1. N3Y2Zr (P-3m1): HSE12s average volume per atom 13 Å3/atom
2. CuNbO3 (C2/m), -2% biaxial strain in the (001) plane: GGA-PBEsol average volume per atom 13 Å3/atom [expt.: unstrained CuNbO3 (C2/m): volume 13.54 Å³/atom (diffraction)]
3. BiIn2SbTe6 (Pm): rVV10 average volume per atom 34 Å3/atom
4. AlN2Sc (P4/mmm), +0.8% biaxial strain in the (001) plane: GGA-PBEsol average volume per atom 10 Å3/atom